Simulation summary

With DFT-HSE06, we obtain for Sc4PSe3 [Pm-3m] (+2% (111) biaxial strain, out-of-plane dimension fixed) a calculated bandgap of 0.0 eV.

With HISS, we obtain for PNO2F6 [C2/m] a calculated bandgap of 6.9 eV.

Calculations on tetragonal perovskite PTO (-1% uniaxial strain parallel to [100]) with DD-r²SCANH yield a calculated bandgap of 3.4 eV.

With DFT-HSE06, we obtain for TiCu2Al [Fm-3m] (+1.6% biaxial strain in the (001) plane, other dimensions held) a calculated bandgap of 0.0 eV.

With BLYP+SOC, we obtain for Hf3MoRu2 [P4/mmm] a calculated bandgap of 0.0 eV.

With LC-ωPBE, we obtain for lithium aluminum selenide (LiAlSe2) [R-3m] a calculated bandgap of 7.1 eV. In experiments on LiAlSe2 (Pna21), the band gap is 3.6 eV (powder, optical band gap).

Calculations on CdHgSSe [P3m1] with DFT (LDA) yield a calculated bandgap of 0.0 eV.

Calculations on chalcopyrite zinc germanium phosphide (+1.2% equibiaxial strain in (001)) with DFT-r2SCAN yield a calculated bandgap of 1.4 eV. In the lab, unstrained ZnGeP2 (I-42d) shows a band gap of 2.2 eV.

With DFT-HSE06, we obtain for CdHgC4N4Se4 [I-4] a calculated bandgap of 3.3 eV.

Calculations on Si3Ge2Sn [I-4m2] (at 2 gigapascals) with HSE12s yield a calculated bandgap of 0.6 eV.

With DFT-HSE06, we obtain for Sr2Ni2Si5Ge [Amm2] (at 4 gigapascals) a calculated bandgap of 0.0 eV.

With DFT-PBEsol, we obtain for MgCdGe2P3As [P1] a calculated bandgap of 1.0 eV.

With DFT-HSE06, we obtain for Sr4RuN4 [C2/c] (remark: doubtful) a calculated bandgap of 0.4 eV.

Calculations on CuCl3 [C2/m] (-3.6% uniaxial strain parallel to [001]) with HSE06+D3(BJ) yield a calculated bandgap of 1.6 eV.

With HISS, we obtain for CoNiCu4 [P2/m] (remark: doubtful: the cell isn't fully relaxed) a calculated bandgap of 0.0 eV.

Calculations on ZnCdGa4O8 [C2/m] (+1.2% shear, axes [001] and [010]) with DFT-HSE06 yield a calculated bandgap of 2.7 eV.

With DFT-r2SCAN, we obtain for TiTa3C2P2 [P3m1] a calculated bandgap of 0.0 eV.

With r²SCAN+D3(BJ)-ATM, we obtain for LaAgO2 [P63/mmc] a calculated bandgap of 3.3 eV.

Calculations on PtAu [Pmmn] with HISS yield a calculated bandgap of 0.0 eV. In the lab, Au0.5Pt0.5 (alloy) shows a band gap of 0 eV (metallic, no gap).

With DFT-HSE06, we obtain for Hf6CuAg5 [Cmm2] a calculated bandgap of 0.0 eV.

With DFT-HSE06, we obtain for barium metatantalate (BaTa2O6) [P-31m] (-0.8% equibiaxial strain in (0001)) a calculated bandgap of 5.9 eV. In the lab, unstrained BaTa2O6 (orthorhombic) shows a band gap of 4.1 eV.

With GW (G0W0@r²SCAN), we obtain for AgIrS2 [R3m] (on the lattice of KIrS2) a calculated bandgap of 0.6 eV.

Calculations on BaSnS3 [R-3c] with DFT (LDA) yield a calculated bandgap of 0.3 eV.

Calculations on Rb2PdF2Br2 [Pmm2] (using the Rb2PdF2Cl2 cell parameters) with optB88-vdW yield a calculated bandgap of 0.9 eV.

Calculations on Sc3InS6 [R3] with DFT-HSE06 yield a calculated bandgap of 2.4 eV.

With DFT-r2SCAN, we obtain for BaRhSi3 [Fmm2] a calculated bandgap of 0.0 eV.

Calculations on HfPtS2Se2 [P-3m1] with HSE06+D3(BJ) yield a calculated bandgap of 0.6 eV.

With QSGW, we obtain for LiRuF6 [P312] a calculated bandgap of 6.7 eV.

Calculations on In3GaAlAs5 [Imm2] with DFT-HSE06 yield a calculated bandgap of 0.9 eV.

Calculations on MnWPt10 [C2/m] with HSEsol (remark: not the ground state) yield a calculated bandgap of 0.0 eV.

Calculations on HfVGe [P4/nmm] with HSE12 yield a calculated bandgap of 0.0 eV.

Calculations on SnGe4Pb7 [P3m1] with HISS yield a calculated bandgap of 0.0 eV.